[MACE-MPA-0 (machine-learned potential)] Ga2Ca [P6/mmm] (remark: doubtful: it relaxed to a cell whose proportions differ from the given one's by over 8%): volume = 23 Å³ per atom
[TM] Ni3PO7 [R3m] (remark: not the ground state; doubtful: it includes the strain energy of another functional's geometry): formation energy = -1.1 eV per atom
[r2SCAN+D3(BJ)] C10H8ClN3 [P-1]: volume = 10 Å³ per atom [experiment: volume = 10.36 Å³/atom (100 K, diffraction)]
[PBEsol] lithium ruthenate [C2/m], ordered, space group C2, 50% unlike pairs: formation energy = -1.6 eV per atom